Fe5Pt4Pd (P2/m) was studied in DFT-PBEsol, where its calculated VBM–CBM gap equals 0.0 eV.
Within DFT-HSE06, Sn$_{2}$SiSe$_{3}$S (Cm) is found to have a calculated VBM–CBM gap of 1.2 eV.
CaAu3Sn3 (P21/m) was studied in DFT (LDA), where its calculated VBM–CBM gap equals 0.0 eV.
Sc$_{3}$Ca$_{5}$ (Cmmm) was studied in DFT-PBEsol, where its calculated VBM–CBM gap equals 0.0 eV.
Within DFT-r2SCAN, the (100) surface of BaHgAsF (P4/nmm) (8.9 Å film) is found to have a calculated VBM–CBM gap of 0.8 eV.
Within DFT-HSE06, CuAuPd$_{4}$ (P4/mmm) is found to have a calculated VBM–CBM gap of 0.0 eV.
A (11$\bar{2}$0)-oriented surface of Al$_{4}$CuNi$_{2}$ (R3m) (t$_{film}$ = 6.9 Å) was studied in DFT-r2SCAN, where its calculated VBM–CBM gap equals 0.0 eV.
Within DFT-PBEsol, a (10$\bar{1}$0)-oriented surface of SnInPd$_{4}$Ca$_{2}$ (P$\bar{3}$m1) (t$_{film}$ = 3.9 Å) is found to have a calculated VBM–CBM gap of 0.0 eV.
Within DFT-PBEsol, ZrNb$_{8}$ (C2/m) is found to have a calculated VBM–CBM gap of 0.0 eV.
Within DFT-HSE06, monoclinic Cu$_{2}$SiS$_{3}$ is found to have a calculated VBM–CBM gap of 2.5 eV. In experiments on Cu2SiS3 (Cc), the band gap is 2.56 eV (powder).
Within DFT-HSE06, a (110)-oriented surface of Al$_{2}$PdPtBa (Cmme) (t$_{film}$ = 8.9 Å) is found to have a calculated VBM–CBM gap of 0.0 eV.
GaNb$_{3}$C (Cmcm) was studied in SOGGA, where its calculated VBM–CBM gap equals 0.0 eV.
Within DFT-HSE06, a (11$\bar{2}$0)-oriented film of VTa$_{2}$C$_{2}$ (slab thickness of about 9 Å, indexed in the ordered cell, Ta atoms nearest the surface replaced with Nb) is found to have a calculated VBM–CBM gap of 0.0 eV.
Within SOGGA, IrPt7Ni2 (Cm) is found to have a calculated VBM–CBM gap of 0.0 eV.
A (110)-oriented surface of Zr$_{2}$ScMg (P4mm) (t$_{film}$ = 4.5 Å) was studied in r2SCAN+SOC, where its calculated VBM–CBM gap equals 0.0 eV.
Within GW (G0W0@r2SCAN), a 2D slab of WSTe (R3m) (1-layer) is found to have a calculated VBM–CBM gap of 2.2 eV.